Computed values

With PET-OMAD-S (machine-learned potential), we obtain for BiIr2Ti2Sb (P-4m2) (remark: without LO-TO splitting) a highest Γ-point phonon frequency of 265 cm⁻¹. With GGA-PBEsol, we obtain for MoCl3 (R-3c) (remark: not the ground state; without LO-TO splitting) a highest Γ-point phonon frequency of 322 cm⁻¹. With HSE, we obtain for CuTaZn$_{2}$ (P4/mmm) (remark: without LO-TO splitting) a highest Γ-point phonon frequency of 213 cm⁻¹. Calculations on WC-type zirconium monotelluride with HISS (remark: without LO-TO splitting) yield a highest Γ-point phonon frequency of 217 cm⁻¹. With r²SCAN, we obtain for C$_{4}$HgN$_{4}$S$_{4}$Zn (I$\bar{4}$) (remark: without LO-TO splitting) a highest Γ-point phonon frequency of 2220 cm⁻¹. In experiments on C4HgN4S4Zn (I-4), the highest zone-centre phonon is 2158 cm⁻¹ (powder, FTIR absorption). Calculations on N$_{2}$OZr$_{6}$ (P$\bar{3}$1m) with GGA-PBEsol (remark: without LO-TO splitting) yield a highest Γ-point phonon frequency of 497 cm⁻¹. Calculations on calcia (CaO) (uniaxially strained by +0.8% along [110]) with r2SCAN+D3(BJ) (remark: without LO-TO splitting) yield a highest Γ-point phonon frequency of 298 cm⁻¹. Measurements on unstrained CaO (Fm-3m) find a highest zone-centre phonon of 295 cm⁻¹ (infrared dielectric response). Calculations on CsRb2ReO4 (I-4) (+1.6% biaxial strain in the (001) plane) with r²SCAN (remark: without LO-TO splitting) yield a highest Γ-point phonon frequency of 850 cm⁻¹. With GFN1-xTB (tight binding), we obtain for Ga3AlNAs3 (Pm) (+1% biaxial strain in the (001) plane) (remark: without LO-TO splitting) a highest Γ-point phonon frequency of 365 cm⁻¹. Calculations on As$_{2}$CuNiSr$_{2}$ (P$\bar{6}$m2) with HISS (remark: without LO-TO splitting) yield a highest Γ-point phonon frequency of 224 cm⁻¹. With HSE, we obtain for OsSi2 (P4/mmm) (remark: without LO-TO splitting) a highest Γ-point phonon frequency of 595 cm⁻¹. With GGA-PBEsol, we obtain for GeMg$_{2}$N$_{4}$Sn (I$\bar{4}$) (remark: without LO-TO splitting) a highest Γ-point phonon frequency of 692 cm⁻¹.